Compound, Space group, System, Theory, Remark, Cell volume per atom [Å3/atom], expt.
niobium pentoxide, Cmmm, +2% uniaxial strain along [001], PBEsol, -, 14.0, unstrained Nb2O5 (C2/c): volume = 11.91 Å³/atom (diffraction)
hafnium germanate, P-421m, -, MACE-MPA-0+D3(BJ) (machine-learned potential), -, 10.9, HfGeO4 (I41/a): volume = 10.34 Å³/atom (diffraction)
MnNi4Co5, P3m1, -3% uniaxial strain along [1-100], PET-OMat-S (machine-learned potential), -, 10.6, -
Zr2Ti2CrN5, Immm, +1.5% uniaxial strain along [100], PBEsol, -, 10.4, -
shandite-type Ni3Pb2Se2, R-3m, -, PBEsol, -, 18.2, volume = 18.59 Å³/atom (diffraction)
SiGe, R3m, +1% biaxial strain in the (11-20) plane, Tersoff (force field), -, 21.6, -
Be3MgO4, I-42m, -1.5% biaxial strain in the (100) plane, PBE, -, 8.0, -
antimony telluride, C2/m, -, LDA, -, 30.2, "Sb2Te3 (R-3m): volume = 31.97 Å³/atom (302 K, diffraction)"
Sr3SiSe, P3m1, at 2 GPa, PBEsol, -, 30.8, -
Pb2TiSnO6, P4/mmm, -, r²SCAN, -, 12.9, -
MgZnO2, Pmn21, +1% uniaxial strain along [010], PBE+D3(BJ), -, 12.5, -
Ta3NbN4O4, Cm, -, MACE-MPA-0 (machine-learned potential), -, 14.0, -
PdPt3Te4, Cm, -, LDA, -, 22.1, -
In2SbI, P63mc, -1% biaxial strain in the (0001) plane, PET-OMat-S+D3(BJ) (machine-learned potential), -, 39.4, -
FeNi2, Cmcm, -, PBE, -, 11.2, -
Zn4SeTe3, R3m, -1.5% uniaxial strain along [0001], Stillinger-Weber (force field), -, 26.7, -
Ge2Si, C2/m, +0.5% biaxial strain in the (001) plane, PBE, -, 22.8, -
KLaTi2O6, Fm-3m, -, SevenNet-0 (machine-learned potential), "doubtful: the cells may differ in a second way, such as a distortion that only some of them made, so their differences needn't come from the stated change", 12.2, -
cobalt monoboride, Pnma, -2.4% uniaxial strain along [100], PBEsol, -, 7.5, unstrained CoB (Pnma): volume = 7.86 Å³/atom (diffraction)
TaNbSb2, Imm2, -, PW91, -, 21.8, -
Hf2Ag, I4/mmm, at 1.5 GPa, PET-OMat-S (machine-learned potential), -, 20.5, -
Pb6HgZnSe8, P2/m, +2.4% biaxial strain in the (001) plane, MACE-MPA-0 (machine-learned potential), -, 31.1, -
tiemannite (mercury selenide), -, -, PBEsol, -, 29.0, volume = 28.07 Å³/atom (diffraction)
NaLiV2O6, C2/c, -2% biaxial strain in the (001) plane, PBEsol, -, 13.1, unstrained NaLiV2O6 (C2/c): volume = 13.27 Å³/atom (diffraction)
GaAl2B2N5, Cm, +1% uniaxial strain along [001], SevenNet-l3i5 (machine-learned potential), -, 8.8, -
Ga2PAs, P3m1, -, PBE+D3, doubtful: the cell isn't fully relaxed, 22.0, -
rock-salt lithium iodide, -, -, LDA, -, 24.5, volume = 27.00 Å³/atom (diffraction)
AlB5Sb6, P-6m2, -, PBE+D3(BJ), -, 21.1, -
ZrTa7C8, P2/m, at 5 GPa, r²SCAN, -, 11.2, -
calcite-type vanadium borate, R-3c, -, PBE, -, 9.1, volume = 8.64 Å³/atom (diffraction)
B11 ZrAg, -, -, PBEsol, -, 19.4, volume = 19.85 Å³/atom (diffraction)
In4Sb3P, P-43m, -, PBE, -, 33.8, -